First-principles data

With r2SCAN, we obtain for Zr₂TiRh₉ in P-3m1 a lowest optical phonon frequency at Γ (imaginary shown as negative) of 103.8 cm⁻¹.

Calculations on Ag₂Pt₅ in I4/mmm with PET-MAD-S 1.6 (machine-learned potential) yield a lowest optical phonon frequency at Γ (imaginary shown as negative) of 34.58 cm⁻¹.

With HSE06, we obtain for Nb3Au2 in I4/mmm a lowest optical phonon frequency at Γ (imaginary shown as negative) of 95.82 cm⁻¹.

Calculations on GaTaO4 in Cmmm with SevenNet-l3i5 (machine-learned potential) yield a lowest optical phonon frequency at Γ (imaginary shown as negative) of 86.62 cm⁻¹.

With PBEsol, we obtain for CaPtPb2O6 in Cmmm (at 5 GPa) a lowest optical phonon frequency at Γ (imaginary shown as negative) of 70.41 cm⁻¹.

Measurements on unstrained TiCoSb (F-43m) find a thermal conductivity of 12 W/(m K) (300 K). With PBEsol, we obtain for half-Heusler TiCoSb in F-43m (uniaxially strained by -3% along [110]) a lowest optical phonon frequency at Γ (imaginary shown as negative) of 234.3 cm⁻¹, a κl,avg (300 K) of 25.91 W/m·K and a mean κ_lat of the monoisotopic crystal at room temperature of 26.53 W/m·K.

Calculations on Cu₂GaBS₄ in I-4 (ε = +4.5% along [100], all other strain components zero) with r2SCAN yield a lowest optical phonon frequency at Γ (imaginary shown as negative) of 79.93 cm⁻¹.

Calculations on Re₆AlGe in Pm-3 with MACE-MPA-0 (machine-learned potential) yield a lowest optical phonon frequency at Γ (imaginary shown as negative) of -62.55 cm⁻¹.

With SevenNet-0 (machine-learned potential), we obtain for LiSr₂CuO₄ in P4/mmm (using the LiSr₂AgO₄ cell parameters) a lowest optical phonon frequency at Γ (imaginary shown as negative) of 79.70 cm⁻¹.

Calculations on Sc₂GeTe in R3m with PET-OMat-S (machine-learned potential) yield a lowest optical phonon frequency at Γ (imaginary shown as negative) of 105.0 cm⁻¹.

With vdW-DF-cx, we obtain for wurtzite CdS (sheared by +2.25% between the [0001] and [1-100] axes) a lowest optical phonon frequency at Γ (imaginary shown as negative) of 35.04 cm⁻¹.

With HSE06, we obtain for Mg2HfZn3 in P4/mmm a lowest optical phonon frequency at Γ (imaginary shown as negative) of 84.96 cm⁻¹.

With rVV10, we obtain for rucklidgeite (PbBi₂Te₄) a lowest optical phonon frequency at Γ (imaginary shown as negative) of 28.78 cm⁻¹.

Calculations on SrGaB₂O₆ in R-3 (under biaxial strain of -0.5% in the (0001) plane) with r2SCAN yield a lowest optical phonon frequency at Γ (imaginary shown as negative) of 125.1 cm⁻¹.

With HISS, we obtain for LaZnGa in P4/nmm a lowest optical phonon frequency at Γ (imaginary shown as negative) of 90.41 cm⁻¹.

Calculations on Na2In2S3Se in C2 (on the lattice of Ag2In2S3Se) with HSE06 yield a lowest optical phonon frequency at Γ (imaginary shown as negative) of 47.82 cm⁻¹.

Calculations on WMoSi3C5 in R3m with PBEsol yield a lowest optical phonon frequency at Γ (imaginary shown as negative) of 55.34 cm⁻¹.

Calculations on MgZnS₂ in Pna2₁ (under biaxial strain of -0.5% in the (001) plane) with r2SCAN yield a lowest optical phonon frequency at Γ (imaginary shown as negative) of 75.16 cm⁻¹, an average high-frequency dielectric constant of 4.490 and a static refractive index n(0) averaged over directions of 2.119.

With PBEsol, we obtain for KLaTe₂ in R3m a lowest optical phonon frequency at Γ (imaginary shown as negative) of 78.85 cm⁻¹, a κl,avg (300 K) of 1.890 W/m·K, a lattice thermal conductivity perpendicular to the c axis at room temperature of 2.324 W/m·K, a c-axis phonon thermal conductivity κph at room temperature of 1.022 W/m·K and a mean κ_lat of the monoisotopic crystal at room temperature of 1.909 W/m·K.

With HSE06, we obtain for Cr₂InGaO₆ in Pm (remark: doubtful: the cells may differ in a second way, such as a distortion that only some of them made, so their differences needn't come from the stated change) a lowest optical phonon frequency at Γ (imaginary shown as negative) of 102.8 cm⁻¹.

With SevenNet-0+D3(BJ) (machine-learned potential), we obtain for SrLa2Se2F4 in I4/mmm (on the lattice of SrLa2S2F4) a lowest optical phonon frequency at Γ (imaginary shown as negative) of 63.72 cm⁻¹.

With PET-OMAD-S (machine-learned potential), we obtain for BeGaAlSe₄ in I-4 (under biaxial strain of -1.6% in the (001) plane) a lowest optical phonon frequency at Γ (imaginary shown as negative) of 89.23 cm⁻¹.

With HSE06, we obtain for TiNi2Si2 in I4/mmm (at 10 GPa) a lowest optical phonon frequency at Γ (imaginary shown as negative) of 160.3 cm⁻¹.

With PBEsol, we obtain for CdZn₃Te₄ in R3m (uniaxially strained by +4.5% along [11-20]) a lowest optical phonon frequency at Γ (imaginary shown as negative) of 27.28 cm⁻¹.